First-principles data

crystal, space group, method, volume [Å³/atom], measured
potassium vanadium trioxide, #57, r2SCAN meta-GGA, 15.7, volume = 15.87 Å³/atom (diffraction)
Pd4BBi, C2/c, r2SCAN meta-GGA, 15.7, -
Ba2U3S9, C2/c, r2SCAN+rVV10, 28.1, -
Sc3ZrSn2, Cmmm, r2SCAN meta-GGA, 22.9, -
K3TmF6, #14, r2SCAN meta-GGA, 18.1, -
Y6Sb3As2Te, C2/m, r2SCAN+rVV10, 27.7, -
Tl2PmYSe4, #10, r2SCAN+rVV10, 29.3, -
PdTi3S6, #163, r2SCAN meta-GGA, 18.1, -
RbNaSrBr4, #11, r2SCAN+rVV10, 35.4, -
Fe2Al9, #14, r2SCAN meta-GGA, 15.0, -
BaNiUS4, #2, r2SCAN meta-GGA, 23.4, -
CsNa(BH4)2, #166, r2SCAN meta-GGA, 12.1, -
Rb3PuV2O8, P-3m1, r2SCAN meta-GGA, 18.0, -
TiPt12Sn3, #123, r2SCAN meta-GGA, 16.0, -
WPd2Au, #166, r2SCAN meta-GGA, 15.7, -
La4Sn2O, #139, r2SCAN meta-GGA, 30.1, -
BaPt4Sn12, #204, r2SCAN meta-GGA, 25.3, -
BaTiRuP2, I-4m2, r2SCAN meta-GGA, 20.6, -
Rh2In5, #12, r2SCAN meta-GGA, 20.3, -
K2TcI2Cl4, #12, r2SCAN+rVV10, 30.4, -
KLi2Bi3S6, #12, r2SCAN meta-GGA, 24.2, -
Sr3Pt3Ge, #12, r2SCAN meta-GGA, 25.0, -
Mn2PdPt, #139, r2SCAN meta-GGA, 14.7, -
SrEuHf2O6, Cmmm, r2SCAN meta-GGA, 13.7, -
Fe7Sn8, P2/m, r2SCAN meta-GGA, 18.4, -
C14H20N2O3, #5, r2SCAN+rVV10, 8.0, -
BaMg2Ga, #129, r2SCAN meta-GGA, 29.8, -
Y2CoGa, #123, r2SCAN meta-GGA, 21.4, -
Sr2LaNpP4, #10, r2SCAN+rVV10, 26.9, -
Ra2TaMoO6, #225, r2SCAN+U, 14.4, -
Ba14SrCa, #123, r2SCAN meta-GGA, 65.4, -
WRu3, #194, r2SCAN meta-GGA, 14.0, -